Compound	Space group	Case	Theory	Remark	Result	observed
bismuth iridium fluoride BiIrF6	R-3m	-	hybrid DFT (HSE06)	-	calculated bandgap 2.97 eV	-
Bi2Mg6NP	Fm-3m	-	r2SCAN+rVV10	-	K0 67 GPa	-
hafnium titanium oxide HfTi3O8	P-4m2	-	hybrid DFT (HSE06)	-	average volume per atom 12.0 Å³ per atom	-
As2MnO4	P4_2/mbc	-	r2SCAN+U	-	magnetization M 0.00 μB/atom	-
intermetallic Mg2CuGa3	P6_3/mmc	-	DFT (r2SCAN)	-	density 5.34 g/cm^3; energy relative to competing phases 45 meV/atom; atomization energy per atom 2.78 eV per atom; N(EF) 0.28 per eV per atom	-
potassium palladium telluride KPd3Te3	P31m	-	r2SCAN+rVV10	-	average volume per atom 27.2 Å³ per atom	-
zirconium cobalt beryllium silicide Zr2Co2BeSi	Pmc2_1	-	DFT (r2SCAN)	-	average volume per atom 14.0 Å³ per atom	-
ScPt2Si	Cmcm	-	the RPA on formation and cohesion (on PBEsol's orbitals)	-	RPA formation energy -1.16 eV per atom	-
intermetallic TmNi2Sn	Fm-3m	-	DFT (PBE)	-	average volume per atom 16.6 Å³ per atom	-
Br2O6Sr	Cc	-	DFT (r2SCAN)	-	calculated smallest direct band-gap energy Eg,dir 4.93 eV	-
CaClNSr	Imma	-	hybrid DFT (HSE06)	-	calculated smallest direct band-gap energy Eg,dir 2.45 eV	-
copper palladium fluoride CuPdF6	C2	-	DFT (r2SCAN)	-	ΔEf -1.60 eV per atom	-
BrF3Si	R3m	-	rev-vdW-DF2	-	ΔEf -2.55 eV per atom	-
Zr2TcFe	Fm-3m	-	DFT (r2SCAN)	-	ΔEf -0.20 eV per atom	-
ClMn2P	P-6m2	-	r2SCAN+rVV10	-	density 4.06 g/cm^3; atomization energy per atom 3.72 eV per atom	-
lead titanium technetium oxide Pb2TiTcO6	Pnc2	-	r2SCAN+U	-	density 8.67 g/cm^3; energy relative to competing phases 6 meV/atom	-
scheelite-type AgO4Re	-	gap: HSE06, wavelength: 1550, thickness: 500	r2SCAN with spin-orbit coupling, by independent particles and with the shift to HSE06's gap, where absorption reaches 1 per μm	by direct transitions alone, 0.13 eV above the indirect gap	E(α = 1 μm⁻¹) with SOC 3.66 eV	-
PbCdSe2	R-3m	-	r2SCAN+rVV10	-	first-step O2 uptake by mass 10.1 %	-
cesium palladium hydride Cs3PdH3	P4/mmm	-	r2SCAN+rVV10	-	calculated bandgap 1.49 eV	-
SiAsH5	Cmc21	-	r2SCAN+D4	-	ΔEf 0.04 eV per atom	-
CoF8Ge	Imm2	-	r2SCAN+U	-	largest site-resolved magnetic moment 2.27 Bohr magnetons; magnetisation μ0M 0.00 T; energy by which FM order is favored over the best competing order -6 meV per magnetic atom	-
calcium terbium magnesium silicide CaTb3MgSi3	P-31m	-	DFT (r2SCAN)	4f moments left out	largest site-resolved magnetic moment 0.07 Bohr magnetons; magnetisation μ0M 0.05 T; magnitude of the spin polarisation of the Fermi-level density of states 18 %; energy by which FM order is favored over the best competing order 20 meV per magnetic atom	-
GeNiS	Pca2_1	-	hybrid DFT (HSE06)	-	calculated bandgap 0.39 eV	-
FeO4P	Cc	-	DFT (PBE)	-	average volume per atom 17.9 Å³ per atom	FeO4P (P3121): volume = 13.66 Å³/atom (293 K, diffraction)